Computed values

When CsAgLaBr5 [C2/c] is calculated with r2SCAN+rVV10 shifted to the HSE06 gap, the refractive index at long wavelengths is 1.81, the electronic permittivity is 3.27, the refractive index at 589 nm is 1.85, the birefringence at long wavelengths is 0.034, the birefringence at 589 nm is 0.040 and the Abbe number is 25.
We ran r²SCAN on hexagonal InPtMg [P-62m] and found that its unscreened plasma energy of free electrons is 5.40 eV, its least unscreened plasma energy over polarisations is 5.22 eV, its lowest plasmon is 11.92 eV, its plasmonic quality −ε1/ε2 at 633 nm is 1.1, its sunlight absorbed by an opaque piece is 26 % and its daylight through a 10 nm film is 27 %.
We ran r²SCAN on tetragonal Ni6FeCr [P4/mmm] and found that its nearest neighbours (Fe–Ni) is 2.47 Å, its nearest neighbours (Ni–Ni) is 2.47 Å and its nearest neighbours (Cr–Ni) is 2.50 Å.
We ran r2SCAN+rVV10 on monoclinic NpOF3 [C2/m] and found that its site moments (Np) is 1.62 μB and its site moments (O) is -0.14 μB.
When tetragonal RhCo4Fe3 [P4/mmm] is calculated with r²SCAN, the electrons per atom (filled shells, Fe 3d) is 6.6, the band centre from the Fermi level (filled shells, Fe 3d) is -3.37 eV, the electrons per atom (filled shells, Co 3d) is 7.7, the band centre from the Fermi level (filled shells, Co 3d) is -2.94 eV, the electrons per atom (filled shells, Rh 4d) is 8.4 and the band centre from the Fermi level (filled shells, Rh 4d) is -3.42 eV.
When monoclinic NpNaCsTe3 [P2_1/m] is calculated with r2SCAN+rVV10, the electron density of states mass is 12 m_e, the effective density of conduction states at 300 K is 1e+21 per cm³, the distance to the next conduction band of its spin is 0.06 eV, the hole mass is 3.0 m_e, the hole density of states mass is 4.6 m_e and the effective density of valence states at 300 K is 2.5e+20 per cm³.
We ran r2SCAN+rVV10 on triclinic C20H20N10NiO2S4 [P-1] and found that its electron effective mass is 8.30 m_e.
We ran r²SCAN on tetragonal CaAl2SiO8H4 [I4_1/a] and found that its hole mass (in the ab plane) is 6.2 m_e and its hole mass (along c) is 18 m_e.
When monoclinic WCrO4 [Pc] is calculated with r2SCAN+U, the formation energy is -2.2 eV/atom.
When monoclinic C6H9ClN2O6S [P2_1] is calculated with r2SCAN+rVV10, the volume is 10 Å³/atom. When it is measured, the volume is 10.12 Å³/atom (293 K, diffraction).
When cubic perovskite potassium manganese trifluoride is calculated with GW (G₀W₀@r2SCAN), the calculated band gap is 6.4 eV.
When hexagonal Zn3Cu2PtHf3 [P-62m] is calculated with r²SCAN, the plasma frequency is 3.46 eV, the rms Fermi velocity is 3.40 ×10⁵ m/s, the resistivity times mean free path is 14.8 ×10⁻¹⁶ Ω m², the lowest plasma frequency is 2.18 eV, the highest plasma frequency is 5.14 eV and the resistivity times mean free path along best axis is 6.76 ×10⁻¹⁶ Ω m².